Simulation summary

## triclinic K2SnSe3 [#2]
strained cells' stresses (r²SCAN+rVV10) results
AMSET input longitudinal modulus: 28 GPa

## Ni2In-type CaF2 [P63/mmc], (10-11) surface
r²SCAN+rVV10 results
remark: perhaps lowered by a distortion
surface energy σ: 0.51 J/m^2
experimental value: CaF2 (phase not stated): surface energy 0.45 J/m² (78 K)

## SrAu2S2 [I41/amd]
HSEsol results
calculated VBM–CBM gap: 2.32 eV

## trigonal La4Ir2I3 [#164]
r²SCAN results
phonon-limited electrical resistivity at 300 K in the lowest-resistivity direction: 105.32 μΩ·cm

## orthorhombic CaFe4O6 [#63]
r²SCAN+rVV10 results
total magnetic moment per atom: 0.00 μB per atom

## monoclinic YFeSbO6 [#5]
r²SCAN results
remark: without scattering by spins
r2SCAN phonon thermal conductivity in the a direction at 300 K from Boltzmann transport theory: 8.66 W/m-K
lattice thermal cond. κ_latt ∥ b (T = 300 K, r2SCAN, Boltzmann eq.): 8.19 W/m-K
r2SCAN BTE lattice thermal conductivity along c at 300 K: 6.82 W/m-K
isotope-pure κ_ph at T = 300 K, averaged over directions (BTE, r2SCAN): 7.92 W/m-K
LTC in the direction of easiest heat flow at 300 K from the phonon Boltzmann equation at the r2SCAN level: 8.78 W/m-K

## tetragonal SrCu4Si3(102) [#123]
r²SCAN results
surface energy σ: 0.94 J/m^2

## orthorhombic CaY2Te4 [#62], temperature: 300
r²SCAN results
r2SCAN BTE lattice thermal conductivity along c at 300 K: 1.20 W/m-K

## hexagonal CaAl5 [#191]
r²SCAN results
ΔE_f: -0.14 eV atom⁻¹

## tetragonal La2PtO4 [#139]
r²SCAN results
total magnetic moment per atom: 0.00 μB per atom

## tetragonal LiGdCuTe4 [#129]
PBEsol, harmonic results
softest optical mode frequency at q = 0 in GGA-PBEsol (negative if unstable): 8 cm⁻¹
ω_max(Γ) (PBEsol, no NAC): 221 cm⁻¹
min ω_ph(q) over cell-doubling q (PBEsol, < 0 if imaginary): -35 cm⁻¹
largest imaginary phonon frequency from PBEsol (shown as negative, 0 if none): -35 cm⁻¹
PBEsol highest phonon frequency ω_max: 249 cm⁻¹

## cubic TaNb12In3 [#202], spin-orbit: if heavy
the Boltzmann equation for a metal (on r²SCAN's electron-phonon coupling, with PBEsol's spin-orbit correction) results
resistivity due to electron-phonon scattering at 300 K: 155.01 μΩ·cm
minimum over directions of the phonon-limited resistivity ρ at 300 K (r2SCAN, with SOC correction if any): 155.01 μΩ·cm
ratio of worst-direction to best-direction resistivity in r2SCAN, after any SOC correction: 1.00
electron mean free path λ at 300 K (r2SCAN, with any SOC correction): 1.1 nm
Drude relaxation time at 300 K (r2SCAN, with any spin-orbit correction): 3.6 fs
r2SCAN resistivity of a square wire of width 8 nm at 300 K, including any spin-orbit correction: 169.1 μΩ·cm

## famatinite Cu3SbS4 [I-42m]
r²SCAN results
density ρ: 4.72 g/cm3
formation energy ΔE_cp relative to the most competing phases: 15 meV atom⁻¹
cohesive energy per atom: 3.57 eV atom⁻¹
N(E_F): 0.12 per eV per atom
experimental value: density 4.66 g/cm³ (famatinite)

## tetragonal Ag2CdZn3Ga2S8 [#81]
r²SCAN+rVV10 results
density ρ: 4.56 g/cm3
formation energy ΔE_cp relative to the most competing phases: 9 meV atom⁻¹
cohesive energy per atom: 3.48 eV atom⁻¹

## hexagonal Hf2ZrN(0001) [#194]
r²SCAN results
surface energy σ: 1.92 J/m^2

## Fe3Al2Ge [P-3m1], double counting: fixed, bands: r2scan, kelvin: 600, wavelength: 5000
r²SCAN+DMFT at 600 K with a fixed double counting results
E_g from paramagnetic DMFT optics: 0.0 eV
5000 nm optical reflectivity within DMFT: 93 %
DMFT-calculated linear absorption coefficient for 5000 nm light: 40.2 per μm
∫σ_DMFT(ω)dω/∫σ_band(ω)dω for ħω below 0.5 eV: 75 %
share of incident solar energy absorbed by a flat surface in DMFT: 49.3 %
T_vis of a 10 nm metal film from DMFT: 38 %

## tetragonal Ag2CdO4 [#141]
r²SCAN, harmonic results
r2SCAN rms vibrational amplitude of Ag per Cartesian direction at 298 K: 0.1009 Å

## orthorhombic KBa2O(021) [#67]
r²SCAN+rVV10 results
surface energy σ: 0.23 J/m^2

## monoclinic Pb2TeO5 [#15]
r²SCAN results
LTC in the direction of easiest heat flow at 300 K from the phonon Boltzmann equation at the r2SCAN level: 1.89 W/m-K

## tetragonal ordered Ag2Te0.5Se2.5 [#87]
r²SCAN results
G: 22 GPa
E: 60 GPa

## rhombohedral ScHf4N5 [#166]
r²SCAN results
ΔE_f: -1.97 eV atom⁻¹

## orthorhombic Y2AlGe2Si [#62]
r²SCAN results
ΔE_f: -0.67 eV atom⁻¹

## rutile-type ruthenia
r²SCAN results
volume: 10.5 Å³ per atom
experimental value: volume 10.46 Å³/atom (diffraction)

## BaMg2Sb2O8 [R-3]
r²SCAN results
LTC in the direction of easiest heat flow at 300 K from the phonon Boltzmann equation at the r2SCAN level: 1.41 W/m-K